1. Ir2ZnC2 (I4/mmm): SevenNet-l3i5 (machine-learned potential) (remark: doubtful: it relaxed to a cell whose proportions differ from the given one's by over 8%) Voigt–Reuss–Hill shear modulus 30.18 GPa, E_Hill 86.06 GPa, C11 239.8 GPa, C12 183.7 GPa, C13 162.9 GPa, C33 238.9 GPa
2. Sn2GeSi (C222): PET-MAD-S 1.6 (machine-learned potential) Voigt–Reuss–Hill shear modulus 15.41 GPa, E_Hill 42.82 GPa, Poisson's ratio νH in the Hill approximation 0.389, longitudinal sound velocity vl (polycrystalline) 3.698 km/s, isotropic aggregate VS 1.575 km/s, ΘD (elastic) 187.5 K
3. CuAu-ordered Ga2PAs (P-4m2): r²SCAN+D3(BJ) Voigt–Reuss–Hill shear modulus 53.19 GPa, E_Hill 130.7 GPa, C11 168.4 GPa, C12 28.70 GPa, C13 55.34 GPa
4. Hf2Zr2CN3 (P-6m2): PET-OMat-S (machine-learned potential) Voigt–Reuss–Hill shear modulus 110.9 GPa, E_Hill 283.0 GPa, C11 384.3 GPa, C12 94.13 GPa, C13 120.4 GPa, C33 473.2 GPa
5. CSi5 (P3m1): GFN1-xTB (tight binding) Voigt–Reuss–Hill shear modulus 44.20 GPa, E_Hill 114.3 GPa, C11 137.2 GPa, C12 69.81 GPa, C13 51.60 GPa, C33 215.4 GPa
6. SrMg4Ti (P-6m2): SevenNet-l3i5 (machine-learned potential) Voigt–Reuss–Hill shear modulus 11.09 GPa, E_Hill 29.70 GPa, C11 53.44 GPa, C12 28.07 GPa, C13 18.15 GPa, C33 44.52 GPa
7. rhombohedral diantimony triselenide: PBE+D3(BJ) Voigt–Reuss–Hill shear modulus 26.49 GPa, E_Hill 65.56 GPa, C11 94.16 GPa, C12 25.57 GPa, C13 25.88 GPa, C33 48.96 GPa
8. MoRu2Ni (P-6m2): PET-OMat-S (machine-learned potential) Voigt–Reuss–Hill shear modulus 103.9 GPa, E_Hill 272.9 GPa, C11 379.6 GPa, C12 176.3 GPa, C13 164.4 GPa, C33 427.2 GPa
9. hcp titanium: PET-OMAD-S (machine-learned potential) Voigt–Reuss–Hill shear modulus 47.73 GPa, E_Hill 124.9 GPa, C11 174.6 GPa, C12 79.09 GPa, C13 68.97 GPa, C33 195.8 GPa [experimental value: shear modulus = 45.6 GPa (α), Young's modulus = 110 GPa (approximate), C11 = 160 GPa (experimental value quoted from Landolt-Börnstein), C12 = 92 GPa (hcp alpha, single crystal, ultrasonic), C13 = 69 GPa (α, hexagonal close-packed, single crystal, 298 K, adiabatic), C33 = 180.7 GPa (α, hexagonal close-packed, single crystal, 298 K, adiabatic)]
10. HfZr2Nb2N5 (R3m): MACE-MPA-0 (machine-learned potential) Voigt–Reuss–Hill shear modulus 106.6 GPa, E_Hill 283.7 GPa, C11 409.6 GPa, C12 194.9 GPa, C13 227.8 GPa, C33 393.1 GPa
11. CaCdF4 (Cmmm): DFT (PBEsol) Voigt–Reuss–Hill shear modulus 20.59 GPa, E_Hill 56.72 GPa
12. NbCl2Br2 (Cm): PET-OMat-S+D3(BJ) (machine-learned potential) Voigt–Reuss–Hill shear modulus 7.83 GPa, E_Hill 19.86 GPa
13. Fe2PtNi (R-3m): SevenNet-0 (machine-learned potential) Voigt–Reuss–Hill shear modulus 39.21 GPa, E_Hill 110.2 GPa, C11 253.3 GPa, C12 155.0 GPa, C13 142.6 GPa, C33 383.5 GPa
14. BaZnNF (P4/nmm): SevenNet-0 (machine-learned potential) Voigt–Reuss–Hill shear modulus 18.88 GPa, E_Hill 51.51 GPa, C11 86.39 GPa, C12 49.50 GPa, C13 42.67 GPa, C33 134.2 GPa
15. Mg2Zn3O5 (R3m): SevenNet-0 (machine-learned potential) Voigt–Reuss–Hill shear modulus 41.48 GPa, E_Hill 111.8 GPa, C11 198.2 GPa, C12 94.01 GPa, C13 77.28 GPa, C33 210.7 GPa
16. Ti3TaCo12 (R-3m): EAM (force field) Voigt–Reuss–Hill shear modulus 61.81 GPa, E_Hill 165.1 GPa, C11 274.5 GPa, C12 124.5 GPa, C13 103.2 GPa, C33 293.8 GPa
17. LaYSe3 (P3m1): MACE-MPA-0 (machine-learned potential) Voigt–Reuss–Hill shear modulus 12.64 GPa, E_Hill 35.13 GPa, C11 77.63 GPa, C12 53.65 GPa, C13 43.76 GPa, C33 55.42 GPa
18. In3PAs2 (I-4m2): PET-OMat-S (machine-learned potential) Voigt–Reuss–Hill shear modulus 27.58 GPa, E_Hill 70.18 GPa, C11 94.36 GPa, C12 20.44 GPa, C13 39.21 GPa, C33 75.53 GPa
19. Al5GaN4As2 (P31m): SevenNet-0 (machine-learned potential) Voigt–Reuss–Hill shear modulus 35.58 GPa, E_Hill 95.00 GPa, C11 146.6 GPa, C12 81.00 GPa, C13 67.85 GPa, C33 138.9 GPa
20. WPtSe2Te2 (P2/m): optB88-vdW Voigt–Reuss–Hill shear modulus 16.18 GPa, E_Hill 41.97 GPa
21. Ca3AsSb (Pmm2): PET-OMAD-S (machine-learned potential) Voigt–Reuss–Hill shear modulus 11.26 GPa, E_Hill 30.01 GPa, Poisson's ratio νH in the Hill approximation 0.333, longitudinal sound velocity vl (polycrystalline) 3.874 km/s, isotropic aggregate VS 1.939 km/s, ΘD (elastic) 197.7 K
22. In3Ga2AlP6 (C222), constrained to the In3Ga2AlAs6 lattice: PET-OMAD-S (machine-learned potential) Voigt–Reuss–Hill shear modulus 33.43 GPa, E_Hill 79.40 GPa, Poisson's ratio νH in the Hill approximation 0.188, longitudinal sound velocity vl (polycrystalline) 4.788 km/s, isotropic aggregate VS 2.969 km/s, ΘD (elastic) 331.4 K
23. LiSnSb (Cmc21): PET-OMAD-S (machine-learned potential) Voigt–Reuss–Hill shear modulus 14.43 GPa, E_Hill 38.24 GPa, Poisson's ratio νH in the Hill approximation 0.325, longitudinal sound velocity vl (polycrystalline) 3.141 km/s, isotropic aggregate VS 1.601 km/s, ΘD (elastic) 184.3 K
24. In6P5As (Pm): PET-OMAD-S (machine-learned potential) Voigt–Reuss–Hill shear modulus 30.59 GPa, E_Hill 78.98 GPa
25. Heusler Co2FeIn (Fm-3m): SevenNet-0 (machine-learned potential) Voigt–Reuss–Hill shear modulus 43.15 GPa, E_Hill 120.6 GPa, C11 236.5 GPa, C12 177.5 GPa, C44 55.68 GPa, Poisson's ratio νH in the Hill approximation 0.398
26. Pb2CdSe3 (Immm): PET-OMat-S (machine-learned potential) Voigt–Reuss–Hill shear modulus 20.18 GPa, E_Hill 53.07 GPa, Poisson's ratio νH in the Hill approximation 0.315, longitudinal sound velocity vl (polycrystalline) 3.141 km/s, isotropic aggregate VS 1.633 km/s, ΘD (elastic) 179.3 K
27. TiWTa2 (C2/c): PET-OMAD-S (machine-learned potential) Voigt–Reuss–Hill shear modulus 29.99 GPa, E_Hill 85.18 GPa, maximum phonon frequency at Γ (simulation cell) 237.2 cm⁻¹, E − E(C2/m order, 44% unlike pairs) -0.171 meV/atom
28. Al4AsP3 (P-43m): DFT (PBEsol) Voigt–Reuss–Hill shear modulus 44.33 GPa, E_Hill 112.9 GPa, C11 123.1 GPa, C12 63.01 GPa, C44 57.56 GPa
29. In2GaP2As (P3m1): PET-MAD-S 1.6 (machine-learned potential) Voigt–Reuss–Hill shear modulus 32.82 GPa, E_Hill 84.02 GPa, C11 113.3 GPa, C12 41.51 GPa, C13 34.37 GPa, C33 126.0 GPa
30. InGa3Al2P6 (Pm): GFN1-xTB (tight binding) Voigt–Reuss–Hill shear modulus 36.02 GPa, E_Hill 92.49 GPa, Poisson's ratio νH in the Hill approximation 0.284, empirically predicted hardness HV 5.439 GPa, longitudinal sound velocity vl (polycrystalline) 5.871 km/s, isotropic aggregate VS 3.226 km/s
31. Pt3HgO6 (Cmmm): DFT (PBEsol) Voigt–Reuss–Hill shear modulus 69.84 GPa, E_Hill 189.2 GPa, Poisson's ratio νH in the Hill approximation 0.355, longitudinal sound velocity vl (polycrystalline) 5.016 km/s, isotropic aggregate VS 2.379 km/s
32. TaHfSi2 (R-3m): MACE-MPA-0 (machine-learned potential) Voigt–Reuss–Hill shear modulus 67.63 GPa, E_Hill 171.5 GPa, C11 206.0 GPa, C12 56.83 GPa, C13 100.5 GPa, C33 184.1 GPa